Task: estimate the DFT-PBE result for the (101) surface of BaCo2As2 (I4/mmm, #139) (11.0 Å film) (remark: doubtful).
Answer: net magnetization 0.00 μB per atom

Task: estimate the PBE+U result for HfNbZrTiO8 (Pm, #6).
Answer: net magnetization 0.08 μB per atom

Task: estimate the DFT-r2SCAN result for the (110) surface of L10 NiFe (P4/mmm) (14.0 Å film).
Answer: net magnetization 1.77 μB per atom

Task: estimate the DFT-PBE result for the (110) surface of FePt2Ni (P4/mmm, #123) (3.8 Å film).
Answer: net magnetization 1.23 μB per atom

Task: estimate the DFT-PBE result for the (111) surface of beta-Co (12.0 Å film).
Answer: net magnetization 1.65 μB per atom

Task: estimate the AM05 result for Mn3AlC (Pm-3m, #221).
Answer: net magnetization 0.80 μB per atom
As measured, it has a saturation moment per atom of 0.75 μB (cubic perovskite).

Task: estimate the DFT-PBE result for a thin film exposing the (110) face of HfCo (about 9 Å thick, with Ga for the outermost Hf).
Answer: net magnetization 0.34 μB per atom

Task: estimate the DFT-PBE result for SmCd (Pm-3m).
Answer: net magnetization 3.00 μB per atom
Experiment gives it a saturation moment per atom of 0.025 μB (polycrystal, 77 K, magnetization).

Q: What does rVV10 give for a thin film exposing the (0001) face of CoCu2 (about 13 Å thick ({111} on the underlying cubic axes), with Au for the outermost Cu)?
A: The net magnetization is 0.54 μB per atom.

Task: estimate the DFT-PBE result for the (100) surface of MnFe6 (C2/m) (8.9 Å film).
Answer: net magnetization 2.23 μB per atom

Task: estimate the DFT-PBEsol result for GdTh2Fe9 (R3m, #160).
Answer: net magnetization 1.96 μB per atom

Task: estimate the DFT (LDA) result for a two-dimensional (2D) nanosheet of H2NiO2 (P-3m1, #164) (1 layer).
Answer: net magnetization 0.40 μB per atom

Q: What does DFT-PBE give for the (100) surface of CoNiAl2 (I4/mmm, #139) (8.1 Å film)?
A: The net magnetization is 0.03 μB per atom.

Task: estimate the LDA+U result for Mn2SeSO8 (Amm2).
Answer: net magnetization 0.83 μB per atom

Task: estimate the PBE+D3(BJ) result for VPtSe2Te2 (Cm, #8).
Answer: net magnetization 0.16 μB per atom

Task: estimate the DFT (LDA) result for Ba2NiWO6 (Fm-3m).
Answer: net magnetization 0.20 μB per atom